First-principles data

* Re3MoTe8 (space group P-6m2): LDA density of electronic states g(E) within roughly 0.4 eV on either side of the Fermi level 0.688 states/eV per atom
* MnP-type NiSi (space group Pnma), -1.6% biaxial strain in the (001) plane: GGA-PBEsol cell parameter a 5.035 angstrom, length of lattice vector b 3.299 angstrom, lattice parameter c 5.607 angstrom, crystal density 6.189 g/cm^3, average nearest-neighbour interatomic distance 2.253 angstrom, shortest bond length from Si to its first coordination sphere 2.253 angstrom [measured: NiSi (orthorhombic Pnma): a = 5.186, b = 3.331 Å (Pnma setting, powder XRD, on the paper's own axes); unstrained NiSi (B31 (MnP type), Pnma): density 5.86 g/cm³]
* Ge2Bi2S5 (space group Cm): PET-MAD-S 1.6 (machine-learned potential) lowest Γ-point phonon frequency excluding acoustic modes (imaginary reported as negative) -130.9 cm-1
* NiTi austenite: MACE-MPA-0 (machine-learned potential) G_VRH 21.32 GPa, E_VRH 60.85 GPa, C11 146.7 GPa, C12 134.7 GPa, C44 46.24 GPa, VRH Poisson's ratio 0.427 [measured: Young's modulus 83 GPa (austenite, approximate), C11 180 GPa (B2), C12 150 GPa (B2), C44 40 GPa (B2), Poisson's ratio 0.33 (austenite); NiTi (phase not stated): shear modulus 27 GPa (parent (austenite) phase)]
* Ti4AlSi3 (space group Pm): MACE-MPA-0 (machine-learned potential) volume 15 Å^3/atom
* Ba2MnVSb4 (space group I-4m2), (001) in-plane biaxial strain of -1.5%: GGA-PBEsol (remark: not the ground state; doubtful) net magnetization 0.2 μ_B/atom
* CdZnGe4O10 (space group Amm2): MACE-MPA-0 (machine-learned potential) (remark: without LO-TO splitting) maximum zone-center phonon frequency (no LO-TO splitting) 752 cm-1
* Ga2AlPAs2 (space group P3m1), +0.75% biaxial strain in the (11-20) plane: r²SCAN low-frequency dielectric constant 12